Computed values

| compound | symmetry | case | method | result | measured |
|---|---|---|---|---|---|
| NiMn2S3 | No. 193 | - | r²SCAN | density 4.51 g/cm3; energy relative to the most stable decomposition products 78 meV per atom; E_coh 4.15 eV atom⁻¹ | - |
| Ba3TiTc2O9 | P4/mmm | - | r²SCAN | density 6.82 g/cm3; energy relative to the most stable decomposition products 2 meV per atom; E_coh 6.00 eV atom⁻¹ | - |
| CsFeO2 | No. 122 | element: Fe | PBEsol+U+V | mean Hubbard parameter U from linear-response calculations 6.60 eV; mean linear-response V (metal–ligand) 1.78 eV; fraction of d character at the top of the valence band in PBEsol+U+V 13 % | - |
| TlBa2SbO6 | No. 225 | - | r²SCAN | mass loss as O2 in the first decomposition step 2.3 % | - |
| ZrI2 | Pmn21 | - | r²SCAN+D3 | formation energy from the elements -1.0 eV atom⁻¹ | ZrI2 (phase not stated): formation enthalpy = -259 kJ/mol (298 K) |
| CsBrO3 (cesium bromate) | No. 160 | - | PBE | formation energy from the elements -0.6 eV atom⁻¹ | formation enthalpy = -374 kJ/mol, or -0.775 eV/atom (298 K) |
| HoCdIO6 | No. 163 | - | PBE | V/N 14 Å³/atom | - |
| Gd3SiSe2 | Immm | - | r²SCAN+rVV10 | formation energy from the elements -1.7 eV atom⁻¹ | - |
| VCoAs2 | No. 164 | - | r²SCAN | largest atomic magnetic moment 1.68 Bohr magnetons; saturation magnetization 0.00 T; Fermi-level spin polarization magnitude 0.0 %; ferromagnetic stabilization energy relative to the lowest competing magnetic order -32 meV per magnetic atom | - |
| Cs2RbCeCl6 | Fm-3m | - | r²SCAN | V/N 40 Å³/atom | - |
| Ca2MnAlO5 | No. 46 | - | r²SCAN+U | largest atomic magnetic moment 3.37 Bohr magnetons; saturation magnetization 0.43 T; Fermi-level spin polarization magnitude 100 %; ferromagnetic stabilization energy relative to the lowest competing magnetic order 4 meV per magnetic atom | - |
| TiH (titanium monohydride) | No. 12 | - | r²SCAN | largest atomic magnetic moment 0.46 Bohr magnetons; saturation magnetization 0.00 T; Fermi-level spin polarization magnitude 0.0 %; ferromagnetic stabilization energy relative to the lowest competing magnetic order -19.4 meV per magnetic atom | - |
| PNH2F2 | No. 14 | - | r²SCAN+D4 | formation energy from the elements -1.3 eV atom⁻¹ | - |
| GaTeCl | Pnnm | - | PBE | V/N 33 Å³/atom | volume = 28.80 Å³/atom (diffraction) |
| TiBAsO6 | No. 46 | - | HSE06 | V/N 13 Å³/atom | - |
| NaReO(PO4) | No. 15 | - | r²SCAN | density 5.68 g/cm3; energy relative to the most stable decomposition products 60 meV per atom; E_coh 5.34 eV atom⁻¹ | - |
| PH2Cl | No. 4 | - | r²SCAN+D4 | calculated E_g (direct) 3.90 eV | - |
| Rb2FeO3 | No. 15 | - | r²SCAN | density 4.54 g/cm3; E_coh 4.07 eV atom⁻¹ | - |
| La2Co2O3Se2 | No. 139 | spins: c | r²SCAN with spin-orbit coupling | band gap calculated with r2SCAN including spin-orbit coupling 0.30 eV | - |
| BaCu2As2 | I4/mmm | - | HSEsol | net magnetization 0.0 μB/atom | - |
| RbBF4 (rubidium tetrafluoroborate) | No. 121 | - | HSE06 | calculated energy band gap 9.9 eV | - |
| (AsHCl2)(PHCl2) | No. 1 | - | r²SCAN+D4 | net magnetization 0.0 μB/atom | - |
| MgZnBe4N4 | No. 160 | - | HSEsol | net magnetization 0.0 μB/atom | - |
| CrVO3 | R32 | - | r²SCAN+U | largest atomic magnetic moment 2.42 Bohr magnetons; saturation magnetization 0.00 T; ferromagnetic stabilization energy relative to the lowest competing magnetic order -33 meV per magnetic atom | - |